First-principles data

[PBEsol] BNi2 (space group No. 12): bulk modulus = 261 GPa [experiment: BNi2 (I4/mcm): bulk modulus 236.8 GPa (powder, high-pressure X-ray diffraction)]
[r²SCAN] AsGa3Sb2 (space group No. 156): bulk modulus = 58 GPa
[MACE-MPA-0 (machine-learned potential)] In5Pd2Sr (space group No. 71): bulk modulus = 53 GPa
[MACE-MPA-0 (machine-learned potential)] Li7O2Cl3 (space group I4/mmm): bulk modulus = 50 GPa
[PBEsol] AuCoMnPt (space group No. 47) (remark: not the ground state): bulk modulus = 192 GPa
[PBEsol] N4O2Ti3Zr (space group No. 38) (remark: doubtful: it relaxed to a cell whose proportions differ from the given one's by over 8%): bulk modulus = 171 GPa
[HSE06] Co2RuV (space group No. 123): bulk modulus = 293 GPa
[SevenNet-l3i5 (machine-learned potential)] AgCdKS2 (space group No. 13): bulk modulus = 16 GPa
[r²SCAN] HfMo5 (space group No. 123): bulk modulus = 230 GPa
[MACE-MPA-0 (machine-learned potential)] BaBi2Ca2OSr (space group No. 107): bulk modulus = 39 GPa
[PBEsol] Cs2Pb2Se4Sr (space group No. 12): bulk modulus = 20 GPa
[PBEsol] Cd2HgTe4Zn (space group No. 6): bulk modulus = 43 GPa
[PBEsol] CdPbAs2 (space group P-4m2): bulk modulus = 49 GPa
[r²SCAN] AuLaPb (space group No. 186): bulk modulus = 68 GPa
[HSEsol] FeLu3Sb (space group No. 221): bulk modulus = 67 GPa
[PET-MAD-S 1.6 (machine-learned potential)] Pb3SnTe4 (space group No. 12): bulk modulus = 39 GPa